Computed values

We ran PBEsol on HfSi2O6 in C222 (under an applied pressure of 5 GPa) and found that its volume is 16.2 Å³/atom.
When K2RuCl6 in P-3m1 is calculated with r2SCAN, the volume is 26.0 Å³/atom.
We ran PET-MAD-S 1.6 (machine-learned potential) on NaCaYF6 in P3 and found that its volume is 12.1 Å³/atom.
We ran r2SCAN on Ta5Mo in P-3m1 and found that its volume is 17.6 Å³/atom.
When Ruddlesden-Popper Sr2SnO4 in I4/mmm (under an applied pressure of 1.5 GPa) is calculated with HSE06, the volume is 14.7 Å³/atom.
We ran GFN1-xTB (tight binding) on Pd7Ge in Fm-3m and found that its volume is 15.3 Å³/atom.
When KTaO3 (Pm-3m) is measured, the volume is 12.69 Å³/atom (298 K, diffraction). When KTaO3 in R-3 is calculated with HSE06, the volume is 15.4 Å³/atom.
We ran PBEsol on MnFe3Pd3Ni in Pmm2 and found that its volume is 12.8 Å³/atom.
When SrCd2InGe in I4mm is calculated with PET-OMAD-S (machine-learned potential), the volume is 24.7 Å³/atom.
When WZnGa2 in I-4m2 is calculated with PBEsol, the volume is 14.5 Å³/atom.
We ran MACE-MPA-0 (machine-learned potential) on Li4FeP2 in Immm and found that its volume is 21.0 Å³/atom.
We ran PBEsol on MgPdBN in P4/nmm and found that its volume is 11.9 Å³/atom.